[r²SCAN+rVV10] ThCu2Ca2Se5 in C2/m: computed band-gap energy = 0.91 eV
[DFT (r2SCAN)] ScSbO4 in Cmmm: computed band-gap energy = 2.35 eV
[DFT (r2SCAN)] half-Heusler ScNiSb in F-43m: computed band-gap energy = 0.36 eV [lab value: band gap = 0.38 eV (Arrhenius fit of resistivity)]
[DFT (r2SCAN)] CoNiBa2O6 in P-3m1: computed band-gap energy = 0.56 eV